First-principles data

At the PET-OMAD-S (machine-learned potential) level, rhombohedral GeSi₃C₄ [R3m] (at 5 GPa) shows a V/N of 10.9 Å³ per atom. According to SevenNet-0 (machine-learned potential), monoclinic MgZnO₂ [Cm] (-2.4% uniaxial strain along [010]) has a V/N of 12.3 Å³ per atom. At the PET-OMat-S (machine-learned potential) level, rhombohedral LaSb₂FeO₆ [R3] (at 7.5 GPa) shows a V/N of 13.7 Å³ per atom. According to PBE, hexagonal TaC [P6₃/mmc] has a V/N of 13.2 Å³ per atom. Experimentally, TaC (Fm-3m) has a volume of 11.04 Å³/atom (diffraction). According to PBEsol, hexagonal Ru₃Rh [P-6m2] has a V/N of 13.3 Å³ per atom. At the rigid-ion Morse (force field) level, monoclinic SnGeO₄ [P2₁/c] (-1.5% biaxial strain in the (100) plane) shows a V/N of 10.4 Å³ per atom. At the PBE level, tetragonal Li₃CuO₃ [P4₂/mnm] (+3% biaxial strain in the (001) plane) shows a V/N of 10.3 Å³ per atom. At the LDA level, hexagonal AlSb [P-6m2] shows a V/N of 21.7 Å³ per atom. In the lab, AlSb (F-43m) shows a volume of 28.86 Å³/atom (diffraction). At the PBEsol level, cubic Ba₂NdPaO₆ [Fm-3m] shows a V/N of 17.4 Å³ per atom. At the PBE level, rhombohedral Sc₂AlGaO₆ [R3] (+1.2% biaxial strain in the (0001) plane) shows a V/N of 10.7 Å³ per atom. At the PET-OMat-S (machine-learned potential) level, rhombohedral Sn₂GeSi₅ [R3m] (+2% biaxial strain in the (100) plane) shows a V/N of 25.1 Å³ per atom. At the PBE level, B1 HfN shows a V/N of 11.8 Å³ per atom. Experimentally, HfN (Fm-3m) has a volume of 11.53 Å³/atom (diffraction). At the LDA level, PtCoSi2 [Pmc21] (-2.4% uniaxial strain along [100]) shows a V/N of 12.8 Å³ per atom. At the rigid-ion Morse (force field) level, SnSiO4 [P-3m1] shows a V/N of 22.3 Å³ per atom. According to PBE, monoclinic Cu₂PbO₂ [C2/c] (-0.75% biaxial strain in the (001) plane) has a V/N of 15.6 Å³ per atom. Experiment gives unstrained Cu2PbO2 (C2/c) a volume of 15.08 Å³/atom (diffraction). At the rigid-ion Morse (force field) level, orthorhombic GeSi₂O₆ [C222] shows a V/N of 14.9 Å³ per atom. According to PBE+D3(BJ), rhombohedral Zr₅AsPTe₄ [R3m] (+2% biaxial strain in the (0001) plane) has a V/N of 23.5 Å³ per atom. According to PBEsol, Pt2Cu [I4/mcm] has a V/N of 14.1 Å³ per atom. At the PBE level, hexagonal MnZn₄S₅ [P6₃mc] shows a V/N of 20.5 Å³ per atom. According to PBEsol, tetragonal NiCuAl₂ [P4/mmm] (+2% uniaxial strain along [001]) has a V/N of 12.3 Å³ per atom. According to r²SCAN, rhombohedral Lu₂Zn₁₇ [R-3m] (+1.6% biaxial strain in the (0001) plane) has a V/N of 15.5 Å³ per atom. As measured, unstrained Lu2Zn17 (R-3m) has a volume of 15.85 Å³/atom (diffraction). According to PET-OMat-S (machine-learned potential), Sn3GeTe3Se [R3m] has a V/N of 31.6 Å³ per atom. According to PBE+SOC, zinc-blende SiGe [F-43m] has a V/N of 22.1 Å³ per atom. At the r²SCAN level, tetragonal SnZr₂CGe₂ [I-4m2] shows a V/N of 23.7 Å³ per atom. At the MACE-MPA-0 (machine-learned potential) level, HgMg2S3 [P63mc] shows a V/N of 24.5 Å³ per atom. According to r²SCAN, hexagonal BaSrMn₂O₆ [P-6m2] (spins ferromagnetic) has a V/N of 13.1 Å³ per atom. At the SevenNet-0 (machine-learned potential) level, PdNiGeSi [Pm] (+1.5% biaxial strain in the (001) plane) (remark: doubtful: it relaxed to a cell whose proportions differ from the given one's by over 8%) shows a V/N of 14.4 Å³ per atom. At the PBE level, monoclinic Ta₄WTi₂C₇ [Cm] shows a V/N of 10.8 Å³ per atom. At the r²SCAN level, CuZnSe2 [R3m] (+2% biaxial strain in the (0001) plane) shows a V/N of 21.9 Å³ per atom. At the MACE-MPA-0 (machine-learned potential) level, CeNi4Ge [Cmmm] shows a V/N of 14.3 Å³ per atom. At the PBEsol level, Na2HfMoO6 [R3] shows a V/N of 11.9 Å³ per atom. At the LDA level, monoclinic LaAgSTe [P2₁/c] (+1.6% biaxial strain in the (010) plane) shows a V/N of 24.5 Å³ per atom.